{"compound": "CaPtLi2", "space_group": "P4/mmm", "system": "on the lattice of CaPtAu2", "method": "rev-vdW-DF2", "remark": "without LO-TO splitting", "highest-frequency Γ mode without LO–TO splitting [1/cm]": 416}
{"compound": "ZnCu2SiSe2Te2", "space_group": "Fmm2", "system": "uniaxial [001] strain of +2%", "method": "PET-OMAD-S (machine-learned potential)", "remark": "without LO-TO splitting", "highest-frequency Γ mode without LO–TO splitting [1/cm]": 364}
{"compound": "In6AsSb5", "space_group": "Pmm2", "method": "GGA-PBEsol", "remark": "without LO-TO splitting", "highest-frequency Γ mode without LO–TO splitting [1/cm]": 204}
{"compound": "Zn6SeSTe4", "space_group": "I222", "system": "(010) biaxial strain, ε = -0.8%", "method": "GGA-PBEsol", "remark": "without LO-TO splitting", "highest-frequency Γ mode without LO–TO splitting [1/cm]": 278}
{"compound": "BiRb2Cs", "space_group": "Fm-3m", "method": "SG4", "remark": "without LO-TO splitting", "highest-frequency Γ mode without LO–TO splitting [1/cm]": 71}
{"compound": "ordered In0.75Ga0.25Se0.5S0.5", "space_group": "R3m", "method": "r²SCAN+D3(BJ)", "remark": "without LO-TO splitting", "highest-frequency Γ mode without LO–TO splitting [1/cm]": 292}
{"compound": "InZnY2", "space_group": "Fm-3m", "system": "(110) biaxial strain, ε = +1%", "method": "r²SCAN", "remark": "without LO-TO splitting", "highest-frequency Γ mode without LO–TO splitting [1/cm]": 153}
{"compound": "InAl3Bi4", "space_group": "P3m1", "system": "on the lattice of InAl3Sb4", "method": "SevenNet-l3i5 (machine-learned potential)", "remark": "without LO-TO splitting", "highest-frequency Γ mode without LO–TO splitting [1/cm]": 264}
{"compound": "CdO", "space_group": "Fm-3m", "system": "(001)-plane biaxial strain: +2.4%, cell clamped out of plane", "experiment": "unstrained CdO (rocksalt, Fm-3m): highest zone-centre phonon 262 cm⁻¹ (infrared measurements)", "method": "HISS", "remark": "without LO-TO splitting", "highest-frequency Γ mode without LO–TO splitting [1/cm]": 261}
{"compound": "anti-NiAs-type NbN", "system": "under 2.5 GPa", "method": "PET-OMAD-S (machine-learned potential)", "remark": "without LO-TO splitting", "highest-frequency Γ mode without LO–TO splitting [1/cm]": 668}
{"compound": "ordered In0.5Al0.25Ga0.25Se", "space_group": "I-42m", "method": "r²SCAN", "remark": "without LO-TO splitting", "highest-frequency Γ mode without LO–TO splitting [1/cm]": 374}
{"compound": "IrN2", "space_group": "P21/c", "system": "uniaxial [100] strain of +0.75%", "method": "B3LYP+SOC", "remark": "without LO-TO splitting", "highest-frequency Γ mode without LO–TO splitting [1/cm]": 897}
{"compound": "MoBr6", "space_group": "R-3", "method": "rVV10", "remark": "without LO-TO splitting", "highest-frequency Γ mode without LO–TO splitting [1/cm]": 217}
{"compound": "Pd2B", "space_group": "C2/m", "system": "cell parameters taken from Ni2B", "method": "SevenNet-0 (machine-learned potential)", "remark": "without LO-TO splitting", "highest-frequency Γ mode without LO–TO splitting [1/cm]": 1128}
{"compound": "MoTa3C4", "space_group": "Pmmm", "method": "GGA-PBEsol", "remark": "without LO-TO splitting", "highest-frequency Γ mode without LO–TO splitting [1/cm]": 692}
{"compound": "ordered K0.5Na0.5AuS", "space_group": "Amm2", "method": "GGA-PBEsol", "remark": "without LO-TO splitting", "highest-frequency Γ mode without LO–TO splitting [1/cm]": 333}